crystal  symmetry  system  method  remark  result  experimental value
NaAgBr2  P3m1  -  DFT-PBEsol  -  formation energy -1.02 eV/atom  -
AsGaInSb  R3m, rhombohedral  -2% biaxial strain in the (0001) plane  PBE+D3(BJ)  -  density of states within about 0.2 eV of the Fermi level 0.109 states/eV per atom  -
Co3NiSi8  Cmmm, orthorhombic  -  DFT (LDA)  -  lattice constant a 7.501 Å; lattice constant b 10.59 Å; lattice constant c 3.739 Å; density 5.146 g/cm³; mean distance to the nearest neighbour 2.283 Å; shortest distance from Co to its first shell of neighbours 2.278 Å  -
AsGa3P2  P3m1, trigonal  -  revPBE+D3(BJ)  -  formation energy -0.34 eV/atom  -
ZnSnO2  P4mm  at 1 GPa  r2SCAN+rVV10  -  mean electron effective mass 0.48 m_e  -
HfO8Si2Zr  I-4m2, tetragonal  +2% biaxial strain in the (110) plane, other dimensions held  DFT-PBEsol  doubtful  energy relative to the unstrained cell 13.24 meV/atom  -
Chevrel-phase LiMo6Se8  -  -4.5% biaxial strain in the (0001) plane  DFT-PBEsol  doubtful  shortest distance from Se to its first shell of neighbours 2.511 Å  -
Al4SSe3  P3m1, trigonal  -0.5% uniaxial strain along [11-20]  PBE+D3(BJ)  -  energy relative to the unstrained cell 0.182 meV/atom; uniaxial stress, positive in tension -0.450 GPa  -
Hf2N2O  I4/mmm, tetragonal  -  DFT-PBE  -  formation energy -2.37 eV/atom  -
lithium indium selenide  P-4m2, tetragonal  -  DFT-PBEsol  -  lowest optical phonon at the zone centre (negative if imaginary) 57.85 cm⁻¹  -
ilmenite TiFeO3  R-3  -  DFT-PBEsol  -  density of states within about 0.2 eV of the Fermi level 0.385 states/eV per atom; spin polarisation near the Fermi level -100 %; largest spin moment on one atom 3.350 μB  ordered moment 4 μB (for Fe, approximate, neutron diffraction)
Ga3InS2Se2  P3m1, trigonal  at 3 GPa  PET-OMat-S+D3(BJ) (machine-learned potential)  -  volume 22.5 Å³/atom  -
kalsilite (AlKO4Si)  P63, hexagonal  -2% biaxial strain in the (0001) plane  DFT-PBEsol  -  lowest optical phonon at the zone centre (negative if imaginary) 64.66 cm⁻¹; mean electronic relative permittivity 2.512; long-wavelength refractive index (mean over directions) 1.585; birefringence (extraordinary less ordinary index) 0.003  unstrained AlKO4Si (kalsilite, P63): refractive index 1.542 (at 589 nm), size of the birefringence 0.005 (at 589 nm)
Mn2NaO8Rh3  R3m, rhombohedral  -  DFT-r2SCAN  -  largest spin moment on one atom 4.420 μB  -
Cl2OSr2  Cmmm, orthorhombic  -  DFT-PBE  doubtful: it includes the strain energy of another functional's geometry  formation energy -2.46 eV/atom  -
germanium(IV) sulfide-II  -  -1.5% biaxial strain in the (110) plane  DFT-PBEsol  -  volume 23.0 Å³/atom  unstrained GeS2 (I-42d): volume 22.88 Å³/atom (diffraction)
SnTi3  Cmcm, orthorhombic  -  DFT-r2SCAN  -  longest distance from Ti to its first shell of neighbours 3.058 Å  -
β-silicon nitride  -  +2% biaxial strain in the (11-20) plane  PET-OMAD-S+D3(BJ) (machine-learned potential)  -  volume 10.6 Å³/atom  unstrained Si3N4 (P63/m): volume 10.40 Å³/atom (295 K, diffraction)
AlTa  P-6m2, hexagonal  -  DFT-PBEsol  -  density 10.23 g/cm³; mean distance to the nearest neighbour 2.848 Å; lattice constant a 2.911 Å; lattice constant c 4.599 Å; shortest distance from Al to another atom 2.848 Å  -
HfZrO4  P4/mmm  at 2 GPa  DFT-PBE  -  lattice constant a 3.593 Å; lattice constant c 5.082 Å; density 8.446 g/cm³; mean distance to the nearest neighbour 2.196 Å; shortest distance from Zr to its first shell of neighbours 2.207 Å; longest distance from Zr to its first shell of neighbours 2.207 Å  -
AlV  P-6m2, hexagonal  +3% biaxial strain in the (0001) plane  PET-OMat-S (machine-learned potential)  -  lowest optical phonon at the zone centre (negative if imaginary) 191.4 cm⁻¹  -
potassium hexabromoselenate  Fm-3m, cubic  -  HSE06@PBE  -  calculated band gap 2.29 eV  -
AsPTa2  Imm2, orthorhombic  +1.5% uniaxial strain along [010]  DFT-PBE  -  longest distance from As to its first shell of neighbours 2.630 Å; mean transverse strain -0.533 %  -
TaC  P-6m2  on the lattice of TaN  PBE+SOC  -  calculated band gap 0.00 eV  -